MS2 predicts that LaIn3 [Pm-3m] has a mean atomic volume of 26 Å³ per atom.

RPBE gives Cs2CdGe3Se8 [P2_12_12_1] (remark: it relaxed far from the starting structure) a calculated bandgap of 1.6 eV. When Cs2CdGe3Se8 (P212121) is measured, the band gap is 2.49 eV (orthorhombic).

optB88-vdW gives tetragonal KHF2 a calculated smallest valence-to-conduction band separation at the same k-point of 7.24 eV.

PBE0 predicts that NdAlO3 [R-3c] (remark: 4f levels left out) has a calculated smallest valence-to-conduction band separation at the same k-point of 6.61 eV.

DFT-HSE06 gives Ti2InC MAX phase a polycrystalline shear modulus G of 113 GPa, an effective isotropic Young modulus Y of 268 GPa, an isotropic Poisson's ratio of 0.189, an elastic stiffness coefficient c11 of 325 GPa, an elastic stiffness coefficient c12 of 73.4 GPa and an elastic stiffness coefficient c13 of 56.2 GPa.

DFT-HSE06 gives KBaB5O9 [P2_1/c] a cell length a of 6.690 angstrom, a lattice parameter b of 14.581 angstrom, a unit-cell parameter c of 8.584 angstrom and an angle between the a and c axes of 104.56 deg.

vdW-DF2 gives CdI2-type MnI2 a cell length a of 4.281 angstrom and a unit-cell parameter c of 7.018 angstrom. Measurements on it find a = 4.16 Å.

DFT-r2SCAN gives perovskite YTiO3 [Pnma] a mean atomic volume of 12 Å³ per atom. Experimentally, it has a volume of 11.55 Å³/atom (293 K, diffraction).

RPBE predicts that Co2TiGa [Fm-3m] has a cell length a of 5.884 angstrom. As measured, Co2TiGa (Fm-3m) has a = 5.85 Å.

HSE06+D3 predicts that chalcopyrite CuInTe2 has a bulk modulus of 55 GPa. Experimentally, it has a bulk modulus of 45.4 GPa.

MS2 gives CrAs [Pnma] an enthalpy of formation of -0.4 eV/atom.

CAM-B3LYP gives CuCd(SeO3)2 [P2_1/c] (geometry optimized with r2SCAN) a calculated bandgap of 7.2 eV.

SCAN predicts that rutile TiO2 has a calculated smallest valence-to-conduction band separation at the same k-point of 2.22 eV. In experiments on it, the smallest direct gap is 3.2 eV (rutile).

optB88-vdW predicts that strontianite (SrCO3) [Pnma] has a mean atomic volume of 13 Å³ per atom. When it is measured, the volume is 12.95 Å³/atom (diffraction).

DFT-r2SCAN predicts that FeTe2O5Br [P2_1/c] has an enthalpy of formation of -1.1 eV/atom.

rVV10 predicts that orthorhombic SnSe [Pnma] has an enthalpy of formation of -0.5 eV/atom. In experiments on it, the formation enthalpy is -92 kJ/mol (298 K).

CAM-B3LYP predicts that RbPb2Cl5 [P21/c] (on the r2SCAN+rVV10 structure) has a calculated bandgap of 7.4 eV. As measured, RbPb2Cl5 (P21/c) has a band gap of 4.83 eV (monoclinic).

PBE0 predicts that xenotime TbPO4 (remark: 4f levels left out) has a calculated bandgap of 8.6 eV.

DFT-HSE06 predicts that Dy2S3 [Pnma] (remark: 4f levels left out) has a calculated bandgap of 1.5 eV. In experiments on Dy2S3 (Pnma), the band gap is 1.77 eV (orthorhombic).

DFT-r2SCAN gives SnF4 [I4/mmm] a mean atomic volume of 13 Å³ per atom. Experimentally, it has a volume of 13.01 Å³/atom (diffraction).

rVV10 gives Re2P [Pnma] an enthalpy of formation of -0.2 eV/atom.

vdW-DF-cx gives Li3Al2 [R-3m] a mean atomic volume of 16 Å³ per atom.

DFT-HSE06 gives szomolnokite (FeSO4·H2O) [C2/c] an elastic stiffness coefficient c33 of 65.2 GPa, an elastic stiffness coefficient c44 of 24.5 GPa and an elastic stiffness coefficient c66 of 31.5 GPa.

MS2 predicts that monoclinic Li2ZrO3 has a calculated smallest valence-to-conduction band separation at the same k-point of 4.25 eV. As measured, Li2ZrO3 (C2/c) has a smallest direct gap of 5.5 eV (powder, UV-vis diffuse reflectance).

DFT-r2SCAN gives cubic Laves phase ScIr2 a cell length a of 7.366 angstrom. Measurements on ScIr2 (Fd-3m) find a = 7.346 Å (C15 Cu2Mg type).

rev-vdW-DF2 predicts that gray As [R-3m] has an elastic stiffness coefficient c33 of 39.0 GPa, an elastic stiffness coefficient c44 of 39.0 GPa and an elastic stiffness coefficient c66 of 44.0 GPa. When it is measured, the C33 is 59.1 GPa (α-As), the C44 is 22.57 GPa (295 K, quoted from Pace et al.) and the C66 is 50 GPa (single crystal, ultrasonic pulse echo).

DFT-HSE06 gives C15 GdAl2 a net spin moment of 2.5 Bohr magnetons per atom. As measured, it has a saturation moment per atom of 2.3 μB (MgCu2 type (C15), 0 K).

DFT-r2SCAN gives 1T-ZrS2 (remark: of the electrons alone, at long wavelengths) a refractive index n of 2.74 and a linear birefringence of 0.927. In the lab, it shows a refractive index of 1.74 (along c).

r²SCANh gives Sr2YNbO6 [P21/c] a cell length a of 5.795 angstrom, a lattice parameter b of 5.872 angstrom, a unit-cell parameter c of 10.047 angstrom and an angle between the a and c axes of 125.03 deg.

vdW-DF3-opt2 gives rocksalt AgBr [Fm-3m] a mean atomic volume of 24 Å³ per atom. Experimentally, it has a volume of 24.07 Å³/atom (diffraction).

PBE0 gives LaB6 [Pm-3m] a mean atomic volume of 10 Å³ per atom. When LaB6 (Pm-3m) is measured, the volume is 10.26 Å³/atom (diffraction).

G0W0 from HSE06 gives Cu2CoSnS4 [I-42m] (geometry optimized with r2SCAN) a calculated smallest valence-to-conduction band separation at the same k-point of 1.46 eV.